Compound, Space group, System, experiment, Method, Remark, Result
YLuO3, P3m1, -, -, MACE-MPA-0 (machine-learned potential), -, modulus of rigidity (Hill average) 49.00 GPa; modulus of elasticity (Hill average) 133.0 GPa; C11 263.8 GPa; C12 148.3 GPa; C13 104.1 GPa; C33 191.9 GPa
FeSi-type RuSi, -, -, -, GGA-PBEsol, -, modulus of rigidity (Hill average) 110.6 GPa; modulus of elasticity (Hill average) 286.1 GPa; C11 330.7 GPa; C12 181.6 GPa; C44 144.0 GPa
Ti5C2N3, I4/mmm, -, "Ti5C2N3 (alloy, Fm-3m): Young's modulus 459 GPa (298 K, sound velocity); TiC0.40N0.60 (alloy, Fm-3m): shear modulus 199 GPa (296 K, surface Brillouin scattering)", MACE-MPA-0 (machine-learned potential), -, modulus of rigidity (Hill average) 192.6 GPa; modulus of elasticity (Hill average) 465.5 GPa; C11 518.5 GPa; C12 174.2 GPa; C13 108.6 GPa; C33 573.2 GPa
Al3PAs2, I-4m2, -, -, PET-OMat-S (machine-learned potential), -, modulus of rigidity (Hill average) 41.59 GPa; modulus of elasticity (Hill average) 104.6 GPa; C11 135.4 GPa; C12 27.74 GPa; C13 52.83 GPa; C33 109.7 GPa
HgMn2SeTe2, P3m1, -, -, SevenNet-l3i5 (machine-learned potential), not the ground state, modulus of rigidity (Hill average) 11.30 GPa; modulus of elasticity (Hill average) 31.05 GPa; C11 58.12 GPa; C12 35.51 GPa; C13 28.41 GPa; C33 68.04 GPa
GaPO4, I-4, -, -, DFT-LDA, -, modulus of rigidity (Hill average) 17.62 GPa; modulus of elasticity (Hill average) 43.18 GPa; C11 52.77 GPa; C12 -6.02 GPa; C13 27.95 GPa
L12 ScGa3, Pm-3m, -, -, GGA-PBE, -, modulus of rigidity (Hill average) 35.97 GPa; modulus of elasticity (Hill average) 92.54 GPa; C11 125.7 GPa; C12 45.50 GPa; C44 33.45 GPa; Voigt-Reuss-Hill Poisson ratio ν_VRH 0.286
In2BaSbP, P63mc, -, -, MACE-MPA-0 (machine-learned potential), -, modulus of rigidity (Hill average) 19.23 GPa; modulus of elasticity (Hill average) 49.26 GPa; C11 61.42 GPa; C12 24.29 GPa; C13 27.36 GPa; C33 56.49 GPa
Al2AsBi, P3m1, -, -, PET-MAD-S 1.6 (machine-learned potential), -, modulus of rigidity (Hill average) 29.48 GPa; modulus of elasticity (Hill average) 74.88 GPa; C11 93.50 GPa; C12 37.29 GPa; C13 26.95 GPa; C33 119.7 GPa
NbZr4N5, R-3m, -, -, SevenNet-l3i5 (machine-learned potential), -, modulus of rigidity (Hill average) 114.2 GPa; modulus of elasticity (Hill average) 297.9 GPa; C11 402.9 GPa; C12 173.1 GPa; C13 191.6 GPa; C33 360.2 GPa
Ti2N2O, I4/mmm, -, -, MACE-MPA-0 (machine-learned potential), -, modulus of rigidity (Hill average) 38.40 GPa; modulus of elasticity (Hill average) 106.0 GPa; Voigt-Reuss-Hill Poisson ratio ν_VRH 0.381; longitudinal acoustic velocity (polycrystalline average) 7.889 km/s; v_t (polycrystal) 3.461 km/s; θ_D from elastic constants 477.3 K
cubic ZrSrO3, Pm-3m, -, "ZrSrO3 (Pnma): Poisson's ratio 0.25; ZrSrO3 (perovskite, Pnma): Young's modulus 170 GPa", rigid-ion Morse (force field), -, modulus of rigidity (Hill average) 100.9 GPa; modulus of elasticity (Hill average) 255.5 GPa; C11 401.2 GPa; C12 71.95 GPa; C44 71.94 GPa; Voigt-Reuss-Hill Poisson ratio ν_VRH 0.266
LaB12Si, P4/mmm, -, -, SevenNet-l3i5 (machine-learned potential), -, modulus of rigidity (Hill average) 46.12 GPa; modulus of elasticity (Hill average) 126.4 GPa; C11 348.1 GPa; C12 68.72 GPa; C13 65.58 GPa; C33 370.4 GPa
MoWS2Se2, P-6m2, -, -, PET-OMAD-S+D3(BJ) (machine-learned potential), -, modulus of rigidity (Hill average) 51.27 GPa; modulus of elasticity (Hill average) 126.4 GPa; C11 228.4 GPa; C12 57.98 GPa; C13 25.05 GPa; C33 102.1 GPa
NaSbO3, P4/mbm, -, -, MACE-MPA-0+D3(BJ) (machine-learned potential), -, modulus of rigidity (Hill average) 99.08 GPa; modulus of elasticity (Hill average) 243.3 GPa; C11 232.3 GPa; C12 112.5 GPa; C13 72.82 GPa; C33 372.8 GPa
SrBaF2Cl2, R-3m, -, -, PET-MAD-S 1.6 (machine-learned potential), -, modulus of rigidity (Hill average) 8.50 GPa; modulus of elasticity (Hill average) 23.33 GPa; C11 48.24 GPa; C12 31.57 GPa; C13 25.60 GPa; C33 28.87 GPa
NbWC2, P4/mmm, -, -, PET-OMat-S (machine-learned potential), -, modulus of rigidity (Hill average) 162.8 GPa; modulus of elasticity (Hill average) 416.8 GPa; C11 518.5 GPa; C12 271.1 GPa; C13 152.9 GPa; C33 648.8 GPa
Ir3RuSi8, Cmmm, -, -, PET-OMat-S (machine-learned potential), -, modulus of rigidity (Hill average) 46.51 GPa; modulus of elasticity (Hill average) 128.6 GPa
Sn3SSeTe, P3m1, -, -, SevenNet-l3i5 (machine-learned potential), -, modulus of rigidity (Hill average) 13.51 GPa; modulus of elasticity (Hill average) 35.79 GPa; C11 66.66 GPa; C12 25.84 GPa; C13 25.98 GPa; C33 34.88 GPa
AlNi, R-3m, started as CuPt type, "AlNi (Pm-3m): shear modulus 70 GPa (single crystal, aggregate average of measured single-crystal constants); AlNi (B2, Pm-3m): Young's modulus 188 GPa (polycrystal, 298 K, stoichiometric)", MEAM (force field), -, modulus of rigidity (Hill average) 62.23 GPa; modulus of elasticity (Hill average) 162.1 GPa; C11 190.6 GPa; C12 75.18 GPa; C13 130.1 GPa; C33 217.8 GPa
Al10MoW, P312, -, -, PET-OMat-S (machine-learned potential), -, modulus of rigidity (Hill average) 100.8 GPa; modulus of elasticity (Hill average) 244.8 GPa; C11 258.7 GPa; C12 73.81 GPa; C13 81.67 GPa; C33 296.7 GPa
AlN, -, -, "shear modulus 131 GPa, Young's modulus 310 GPa (ceramic, 99.8% purity), C11 411 GPa (wurtzite, single crystal, Brillouin scattering), C12 149 GPa (wurtzite, 298 K), C13 98.9 GPa (single crystal, 300 K)", GGA-PBEsol, -, modulus of rigidity (Hill average) 119.8 GPa; modulus of elasticity (Hill average) 300.1 GPa; C11 381.3 GPa; C12 137.7 GPa; C13 107.4 GPa
Cu2NiPt, R-3m, -, -, MACE-MPA-0 (machine-learned potential), -, modulus of rigidity (Hill average) 65.37 GPa; modulus of elasticity (Hill average) 173.8 GPa; C11 296.6 GPa; C12 134.8 GPa; C13 99.08 GPa; C33 270.8 GPa
wurtzite InN, P63mc, -, "C12 104 GPa (wurtzite, 300 K); InN (P63mc): C11 225 GPa (film, grazing-incidence inelastic x-ray scattering), C13 108 GPa (film, grazing-incidence inelastic x-ray scattering), C33 265 GPa (film, grazing-incidence inelastic x-ray scattering)", GFN1-xTB (tight binding), -, modulus of rigidity (Hill average) 28.53 GPa; modulus of elasticity (Hill average) 76.16 GPa; C11 118.7 GPa; C12 57.05 GPa; C13 52.34 GPa; C33 131.1 GPa
GaCuSSe, Pmm2, -, -, PET-OMAD-S+D3(BJ) (machine-learned potential), -, modulus of rigidity (Hill average) 29.82 GPa; modulus of elasticity (Hill average) 79.79 GPa
GeW2, I4/mmm, -, -, PET-OMAD-S (machine-learned potential), -, modulus of rigidity (Hill average) 83.04 GPa; modulus of elasticity (Hill average) 224.5 GPa; C11 314.7 GPa; C12 227.8 GPa; C13 206.2 GPa; C33 365.4 GPa
Hg2SSe, P3m1, -, -, GGA-PBEsol, doubtful, modulus of rigidity (Hill average) 14.34 GPa; modulus of elasticity (Hill average) 39.57 GPa; C11 74.71 GPa; C12 48.57 GPa; C13 39.73 GPa; C33 88.12 GPa
Hf4Al2CN, P-3m1, -, -, SevenNet-l3i5 (machine-learned potential), -, modulus of rigidity (Hill average) 62.13 GPa; modulus of elasticity (Hill average) 162.5 GPa; C11 215.4 GPa; C12 104.6 GPa; C13 100.1 GPa; C33 227.1 GPa
AlGaTi6C2, P4/mmm, -, -, MACE-MPA-0 (machine-learned potential), -, modulus of rigidity (Hill average) 88.64 GPa; modulus of elasticity (Hill average) 224.3 GPa; C11 285.7 GPa; C12 96.25 GPa; C13 96.21 GPa; C33 283.6 GPa
infinite-layer CuCaO2, -, -, -, MACE-MPA-0 (machine-learned potential), -, modulus of rigidity (Hill average) 68.62 GPa; modulus of elasticity (Hill average) 174.3 GPa; C11 275.9 GPa; C12 142.2 GPa; C13 37.52 GPa; C33 198.5 GPa
CoBa2HgO4, P4/mmm, -, -, MACE-MPA-0 (machine-learned potential), -, modulus of rigidity (Hill average) 22.09 GPa; modulus of elasticity (Hill average) 58.78 GPa; C11 108.7 GPa; C12 47.58 GPa; C13 42.39 GPa; C33 61.70 GPa
zinc-blende SiGe, F-43m, -, -, RPBE, -, modulus of rigidity (Hill average) 54.19 GPa; modulus of elasticity (Hill average) 129.2 GPa; C11 125.0 GPa; C12 42.40 GPa; C44 64.98 GPa